Computed values

formula & space group & case & theory & remark & result & lab value \\
\hline
huntite-type YSc$_{3}$B$_{4}$O$_{12}$ & - & CB electrons & HSE06+SOC & The electrons are so heavy that they may hop rather than move in bands, which the calculation assumes & Seebeck coefficient at 300 K (doping 1e+18 per cm³) -780 μV/K; Seebeck coefficient at 300 K (doping 1e+19 per cm³) -582 μV/K; Seebeck coefficient at 300 K (doping 1e+20 per cm³) -384 μV/K; Seebeck coefficient at 300 K (doping 1e+21 per cm³) -186 μV/K & - \\
cubic potassium cobalt fluoride & - & - & r2SCAN+U & - & mean phonon frequency 221 cm-1; Debye temperature of the mean phonon frequency 425 K; widest phonon gap 0 cm-1; zero point energy 41.2 meV/atom; isochoric specific heat at 298 K 0.718 J/(g K) & Debye temperature 435 K (295 K, from elastic constants, VRH average of room-temperature elastic constants of Rousseau et al.) \\
SrZrN2 & R-3m & - & r²SCAN & - & Frohlich coupling (hole) 1.1; Frohlich coupling (electron) 0.87 & - \\
SrCa3Ti4O12 & Pm & - & r²SCAN & - & electronic permittivity 5.58; refractive index 2.36; birefringence 0.018; reflectance below the gap 0.164; electronic polarisability 32.8 Å³ per formula unit; highest polar longitudinal frequency 820 cm-1 & - \\
LiSrAlF$_{6}$ (LiSAF) & P-31c & - & HSE & - & electronic permittivity 1.93; refractive index 1.39; birefringence 0.007; reflectance below the gap 0.027; electronic polarisability 6.45 Å³ per formula unit & LiSrAlF6 (P-31c): refractive index 1.41 (single crystal, Cr-doped laser crystal) \\
CoRb$_{2}$I$_{4}$ & P2$_{1}$/m & - & r2SCAN+U+rVV10 & - & highest mode slope 11.5 cm-1/GPa; highest mode Gruneisen parameter 0.61; least Gruneisen parameter of modes from 50 cm-1 0.0; bulk modulus 11 GPa & - \\
schafarzikite-type MgSb$_{2}$O$_{4}$ & - & 600 K & r²SCAN & - & lattice thermal conductivity (a) 1.9 W/(m K); lattice thermal conductivity (b) 1.9 W/(m K); lattice thermal conductivity (c) 2.8 W/(m K) & - \\
strontium carbide-II & C2/c & - & r²SCAN & - & vibrational free energy (50 K) 71 meV/atom; vibrational free energy (100 K) 68 meV/atom; vibrational free energy (200 K) 53 meV/atom; vibrational free energy (298 K) 28 meV/atom; vibrational free energy (600 K) -84 meV/atom; vibrational free energy (1000 K) -287 meV/atom & - \\
ScLaO$_{2}$S & P4mm & - & r²SCAN & - & largest shear thickness coupling k2 2.4 %; largest clamped film e31f 0.36 C/m²; largest harvesting figure 1.3 GPa & - \\
Ag$_{9}$BS$_{6}$ & P1 & - & HSE06+SOC & - & undoped carriers of each sign (900 K) 5.1e+16 per cm³ & - \\
CrGeMoO$_{6}$ & P4$_{2}$nm & - & HSE & - & electronic permittivity 5.72; refractive index 2.39; birefringence 0.161; reflectance below the gap 0.168; electronic polarisability 13.3 Å³ per formula unit & - \\
TeO$_{2}$ (tellurium dioxide) & C2 & - & r²SCAN & signs depend on the cell's orientation & piezoelectric stress coefficient (e14) -0.98 C/m²; piezoelectric stress coefficient (e16) -1.34 C/m²; piezoelectric stress coefficient (e21) -1.16 C/m²; piezoelectric stress coefficient (e22) -1.10 C/m²; piezoelectric stress coefficient (e23) -1.24 C/m²; piezoelectric stress coefficient (e25) -0.89 C/m² & - \\